First-principles data

| compound | symmetry | case | method | result | lab value |
|---|---|---|---|---|---|
| Ti3Fe5B2 | P4/mbm | - | PBE | lattice constant a 8.646 Å; lattice constant c 2.900 Å | - |
| fergusonite LuTaO4 | C2/c | -1.5% (010) biaxial strain | PBE | lattice constant a 6.836 Å; lattice constant b 11.01 Å; lattice constant c 4.974 Å; density 9.881 g/cm³; mean distance to the nearest neighbour 1.957 Å; shortest distance from Lu to its first shell of neighbours 2.214 Å | unstrained LuTaO4 (phase not stated): density = 9.75 g/cm³ |
| InGaO3 | R-3 | uniaxially strained by +1% along [1-100] | PBEsol | lattice constant a 5.276 Å; lattice constant c 14.08 Å; density 6.875 g/cm³; mean distance to the nearest neighbour 1.989 Å; shortest distance from In to its first shell of neighbours 2.109 Å; longest distance from In to its first shell of neighbours 2.289 Å | - |
| Ru2IrCuAl4 | Pmmm | +1.5% (100) biaxial strain | PBE | lattice constant a 3.011 Å; lattice constant b 4.273 Å; lattice constant c 8.568 Å; density 8.523 g/cm³; mean distance to the nearest neighbour 2.589 Å; shortest distance from Cu to its first shell of neighbours 2.614 Å | - |
| NbW2S6 | - | nanosheet | PBEsol | lattice constant a 3.211 Å; lattice constant b 16.69 Å; mean distance to the nearest neighbour 2.404 Å; height between the outermost atoms 3.129 Å; shortest distance from W to its first shell of neighbours 2.396 Å; longest distance from W to its first shell of neighbours 2.406 Å | - |
| MoReS4 | P-6m2 | at 1.5 GPa | PBE+D3(BJ) | lattice constant a 3.118 Å; lattice constant c 11.77 Å; density 6.879 g/cm³; mean distance to the nearest neighbour 2.394 Å; shortest distance from S to its first shell of neighbours 2.393 Å; longest distance from S to its first shell of neighbours 2.395 Å | - |
| Ti6AlSiC4 | P-6m2 | - | PBE | lattice constant a 3.076 Å; lattice constant c 18.17 Å; density 4.352 g/cm³; mean distance to the nearest neighbour 2.220 Å | Ti3Si0.5Al0.5C2 (alloy, P63/mmc): density = 4.35 g/cm³ (polycrystal, 298 K) |
| Sr2ZrMnO6 | Fm-3m | - | PBE+U | lattice constant a 7.997 Å | a = 7.84 Å (polycrystal, X-ray diffraction) |
| GdCu3P3 | P63/mmc | - | PBE+U | lattice constant a 3.957 Å; lattice constant c 18.03 Å | - |
| Si4Ge2CSn | P3m1 | P3m1 ordered phase, 8% dissimilar pairs | PBEsol | lattice constant a 3.769 Å; lattice constant c 12.73 Å; density 4.117 g/cm³; mean distance to the nearest neighbour 2.246 Å | - |
| α-Bi2Te3 | - | - | r2SCAN | lattice constant a 4.437 Å; lattice constant c 29.70 Å; density 7.879 g/cm³; mean distance to the nearest neighbour 3.137 Å | a = 4.382 Å (powder XRD), density = 7.642 g/cm³ (tellurobismuthite, natural mineral, Dahlonega) |
| wurtzite MgTe | - | +1.2% (0001) biaxial strain | PBEsol | lattice constant a 4.617 Å; lattice constant c 7.330 Å; density 3.728 g/cm³; mean distance to the nearest neighbour 2.798 Å; shortest distance from Mg to its first shell of neighbours 2.798 Å; longest distance from Mg to its first shell of neighbours 2.803 Å | unstrained MgTe (P63mc): a = 4.54, c = 7.395 Å; unstrained MgTe (wurtzite, P63mc): density = 3.85 g/cm³ |